Simulation summary

| compound | space group | system | method | result | experiment |
|---|---|---|---|---|---|
| K1 P2 Rh2 | I4/mmm, #139 | - | r2SCAN | plasma energy in r2SCAN 3.51 eV; resistivity at 300 K of a square wire 8 nm wide in r2SCAN 27.0 μΩ cm; phonon-limited resistivity at 77 K by Ziman's formula in r2SCAN 2.38 μΩ cm; rise of the phonon-limited resistivity with temperature at 300 K in r2SCAN 0.39 % per K; Drude lifetime of the electrons at 300 K in r2SCAN 20.0 fs; ratio of the highest to the lowest resistivity by direction in r2SCAN 20.77 | - |
| Ca1 Ge1 Li2 O4 | Pmn21, #31 | - | r2SCAN | calculated least direct gap 4.96 eV | - |
| Ag1 Bi1 Cd1 Se3 | P3m1, #156 | - | r2SCAN | calculated least direct gap 0.68 eV | - |
| filled skutterudite LaOs4P12 | Im-3 | - | a learned potential, Reuss's bound at 300 K, on a structure that the potential relaxed and DFT didn't | Reuss bulk modulus at 300 K by a learned potential 186.1 GPa | bulk modulus = 190 GPa (powder, high-pressure synchrotron XRD) |
| Ni5Ga6 | P-3m1 | - | r2SCAN | magnetic moment 0.00 μB per atom | - |
| H1 Na5 Pb2 | Immm, #71 | - | r2SCAN | density 4.01 g/cm³; energy above competing phases 53 meV/atom; states at Fermi level 0.38 per eV per atom | - |
| La1 Na1 Pb1 Se3 | Cmcm, #63 | - | HSE06 | calculated band gap 1.71 eV | - |
| Hf1 S3 Sn1 | Pnma, #62 | - | HSE06 | magnetic moment 0.00 μB per atom | - |
| H6 Si1 Sr1 | R-3m, #166 | temperature: 600, doping: 21 | a relaxation time of 10 fs in r2SCAN with spin-orbit coupling | peak power factor with electrons at 600 K for 10 fs 7.4 μW/(cm K²); peak power factor with holes at 600 K for 10 fs 98.8 μW/(cm K²) | - |
| HfNiAs | Pnma | - | PBE | density 11.31 g/cm³; energy above competing phases -19 meV/atom; cohesive energy 5.50 eV/atom; states at Fermi level 0.48 per eV per atom | - |
| Cs1 Nb1 O8 P2 | C2/c, #15 | - | r2SCAN | formation energy -2.62 eV per atom | - |
| Br1 C1 N4 Rb3 | P1, #1 | - | r2SCAN | density 3.10 g/cm³; energy above competing phases 126 meV/atom; cohesive energy 4.00 eV/atom | - |
| I2 Pt1 | Pnma, #62 | - | r2SCAN+D4, averaged at 300 K | mean hole mass 1.27 mₑ | - |
| Ba1 O6 Pb1 Si2 | Fm-3m, #225 | - | HSE06 | magnetic moment 0.00 μB per atom | - |
| Br1 Cl2 Cs1 Sc1 | Cmcm, #63 | - | r2SCAN+rVV10 | calculated band gap 0.00 eV | - |
| Bi3 I3 O2 S1 | P4mm, #99 | - | HSE06 | calculated band gap 1.15 eV | - |
| Cl20 In4 Li6 Mg5 | C2/m, #12 | - | r2SCAN+rVV10 | volume 21.7 Å³ per atom | - |
| Al1 C2 Ta2 Zr1 | P63/mmc, #194 | - | r2SCAN | volume 13.9 Å³ per atom | - |
| C1 Nb2 S2 | R-3m, #166 | - | vdW-DF3-opt2 | calculated band gap 0.00 eV | C1 Nb2 S2 (MXene): band gap = 0 eV (a metal, no gap) |
| Al1 C1 Sm2 Th1 | P42/mmc, #131 | - | r2SCAN | volume 25.4 Å³ per atom | - |
| Li2 Na3 O6 Re1 | C2/m, #12 | - | r2SCAN | density 4.88 g/cm³; energy above competing phases 11 meV/atom; cohesive energy 4.58 eV/atom | - |
| Ge1 Mo1 Ti6 | R-3m, #166 | - | r2SCAN | largest atomic moment 0.75 μB; magnetisation 0.45 T; size of the spin polarisation at Fermi level 13 %; lead of parallel spins over the best other order 8 meV per magnetic atom | - |
| B1 H1 Ti1 | P63/mmc, #194 | - | r2SCAN | magnetic moment 0.00 μB per atom | - |
| RbB5C | Pmc21 | - | r2SCAN | static dielectric constant 6.8 | - |